Calculations on KCoO₂ (space group I-42d) with r²SCAN+U yield a calculated energy gap of 1.5 eV.
With hybrid DFT (HSE06), we obtain for Hf₅CuSb₃ (space group P6₃/mcm) a calculated energy gap of 0.0 eV.
Calculations on RbScSiO₄ (space group P31c) with DFT (r2SCAN) yield a calculated energy gap of 4.9 eV.
Calculations on CdPtSn₂O₆ (space group Cmmm) with hybrid DFT (HSE06) yield a calculated energy gap of 0.2 eV.
Calculations on PbIF (space group I4/mmm) with hybrid DFT (HSE06) yield a calculated energy gap of 3.0 eV.
With G0W0 with spin-orbit coupling, we obtain for NaSr₄Sb₃O₁₂ (space group P2₁/c) a calculated energy gap of 4.8 eV.
With DFT (r2SCAN), we obtain for NaCoGeO4 (space group P2/m) a calculated energy gap of 2.1 eV.
Calculations on GeTe₂ (space group I-42d) with DD-r²SCANH with spin-orbit coupling yield a calculated energy gap of 0.8 eV. In the lab, GeTe2 (phase not stated) shows an optical gap of 0.82 eV (film, annealed at 100 °C, partly crystallised, Tauc plot).
With hybrid DFT (HSE06), we obtain for ZnMn3Te4 (space group I-42m) a calculated energy gap of 2.6 eV.
With DFT (r2SCAN), we obtain for Cd₅Ni₂O₈ (space group Immm) a calculated energy gap of 0.8 eV.
Calculations on LiBeB₃N₄ (space group C2) with r²SCANh yield a calculated energy gap of 4.6 eV.
With r²SCAN+U, we obtain for CoSi₂O₅ (space group Cccm) a calculated energy gap of 4.0 eV.
Calculations on NaBO₂ (space group R-3c) with hybrid DFT (HSE06) yield a calculated energy gap of 6.0 eV.
With DFT (r2SCAN), we obtain for Pb2OF2 (space group P42/nmc) a calculated energy gap of 3.3 eV.
Calculations on SrMgSnS₄ (space group Ama2) with hybrid DFT (HSE06) yield a calculated energy gap of 3.6 eV.
With hybrid DFT (HSE06), we obtain for CsBiHf₂O₆ (space group Pmc2₁) a calculated energy gap of 5.5 eV.
With DFT (r2SCAN), we obtain for NaLiSiO₃ (space group Cc) a calculated energy gap of 5.2 eV.
With DFT (r2SCAN), we obtain for NaMo₆Se₂S₆ (space group R-3) a calculated energy gap of 0.0 eV.
With PBE+D3, we obtain for O₄N₃H₉S₂ (space group P1) a calculated energy gap of 4.3 eV.
Calculations on Ba₃Hf₂ZrO₉ (space group P-3m1) with hybrid DFT (HSE06) yield a calculated energy gap of 5.0 eV.
Calculations on LiBaN (space group P4₂/mmc) with hybrid DFT (HSE06) yield a calculated energy gap of 0.3 eV.
Calculations on Tl₂HfBr₆ (space group Fm-3m) with hybrid DFT (HSE06) yield a calculated energy gap of 4.1 eV.
With r²SCANh, we obtain for Ra₃SeF₄ (space group R-3m) a calculated energy gap of 3.6 eV.
With DFT (r2SCAN), we obtain for BaPoTeO6 (space group P-6c2) a calculated energy gap of 3.3 eV.
Calculations on KNb₃O₆ (space group P6₃22) with hybrid DFT (HSE06) yield a calculated energy gap of 0.9 eV.
Calculations on K₂SnAs₂S₆ (space group P-3) with DD-r²SCANH with spin-orbit coupling yield a calculated energy gap of 2.4 eV. When it is measured, the optical gap is 1.89 eV (at an unstated temperature, by diffuse reflectance, on a powder).
With hybrid DFT (HSE06), we obtain for RhPS (space group P2₁3) a calculated energy gap of 2.2 eV.
Calculations on Pd₂BeSi (space group P2₁) with DFT (r2SCAN) yield a calculated energy gap of 0.0 eV.
With DFT (PBE), we obtain for AgAuOF₂ (space group Pnma) a calculated energy gap of 0.7 eV.
Calculations on V2O5 (space group C2/m) with DD-r²SCANH yield a calculated energy gap of 4.1 eV. Measurements on V2O5 (Pmmn) find a band gap of 2.2 eV (indirect).
With DD-r²SCANH with spin-orbit coupling, we obtain for NaAg₃Bi₂O₆ (space group C2/c) a calculated energy gap of 2.2 eV.
With DFT (r2SCAN), we obtain for FeOs₂O₆ (space group P4₂/mnm) a calculated energy gap of 0.0 eV.